## Ta2VCo6Ni3 [R3m]
WC results
theoretical Eg: 0.00 eV

## Ga4Al2SbP2N3 [Pm]
hybrid DFT (HSE06) results
theoretical Eg: 0.00 eV

## ordered Hg0.4Zn0.6S, (11-20)-oriented slab, slab thickness of about 8 Å, indexed in the ordered cell, S atoms nearest the surface replaced with Se
DFT (LDA) results
theoretical Eg: 1.45 eV

## ZrSnS4 [P2/m]
hybrid DFT (HSE06) results
theoretical Eg: 0.49 eV

## Ba2LaTaO6 [C2/m]
DFT (PBE) results
theoretical Eg: 3.61 eV

## BaAgO2, (001)-oriented slab, slab thickness of about 9 Å, indexed in the ordered cell, Ba atoms nearest the surface replaced with Mg
PBE+D3(BJ) results
theoretical Eg: 0.55 eV

## Ga2PSb [P3m1], (11-20) surface, 6.2 Å film
PBE+D3 results
theoretical Eg: 0.41 eV

## Cs3BrI2(100) surface [Cmmm], film 9.4 angstroms in thickness
PBE0@PBE results
theoretical Eg: 4.94 eV

## alpha-GeSe [Pnma], sheet, 2 layers
DFT (PBE) results
theoretical Eg: 1.02 eV
experiment: GeSe (Pnma): band gap = 1.26 eV (nanostructure, 4 layers, diffuse reflectance)

## rock-salt tin antimonide
DFT (PBE) results
theoretical Eg: 0.00 eV
experiment: SnSb (phase not stated): band gap = 0 eV (a metal, no gap)

## ordered W0.5Mo0.5S0.5Se1.5 [Pmn21], two-dimensional crystal, 3L
r2SCAN+D3(BJ) results
theoretical Eg: 0.86 eV

## CrTiHfN3(010) surface [Imm2], film 4.3 angstroms in thickness
HSE03 results
theoretical Eg: 0.00 eV

## ordered WTe0.25S1.75, two-dimensional crystal
hybrid DFT (HSE06) results
remark: doubtful: the step to a band edge, which was taken from another method's bands, may not hold here
theoretical Eg: 0.39 eV

## ordered In0.5Ga0.5N [Pmn21]
HSE06@PBE results
theoretical Eg: 1.27 eV
experiment: In0.5Ga0.5N (alloy, wurtzite, P63mc): band gap = 1.75 eV (film, 295 K, optical absorption)

## BaCu2As2(101) surface [I4/mmm], film 3.9 angstroms in thickness
DFT (PBEsol) results
theoretical Eg: 0.00 eV

## NbSnS4 [P2/m]
r2SCAN+D3(BJ) results
theoretical Eg: 0.00 eV

## NbWS2Se2 [Cm]
DFT (r2SCAN) results
theoretical Eg: 0.00 eV

## InGa4P3As2 [Cm]
HSE06@PBE results
theoretical Eg: 1.63 eV

## ferroelectric lithium metaniobate [R3c]
HSE06@PBE results
theoretical Eg: 5.46 eV
experiment: band gap = 4.0 eV (approximate value)

## CsO3Cl [Pmn21], (100) surface, 9.8 Å film
HSE06@PBE results
theoretical Eg: 6.50 eV

## orthorhombic lanthanum scandium oxide
DFT (PBEsol) results
theoretical Eg: 3.97 eV
experiment: band gap = 6.0 eV (onset of optical conductivity)

## cesium hexaiodotellurate(IV) [Fm-3m], (111) facet, film 6.7 angstroms in thickness
SCAN results
theoretical Eg: 1.93 eV
experiment: bulk Cs2TeI6 (Fm-3m): band gap = 1.5 eV (powder, 300 K, UV-vis absorption)

## Li2CaNb2O7 [Cmcm]
HSE06@PBE results
theoretical Eg: 3.94 eV

## ReSTe [R3m], two-dimensional crystal, 2L
DFT (LDA) results
theoretical Eg: 0.00 eV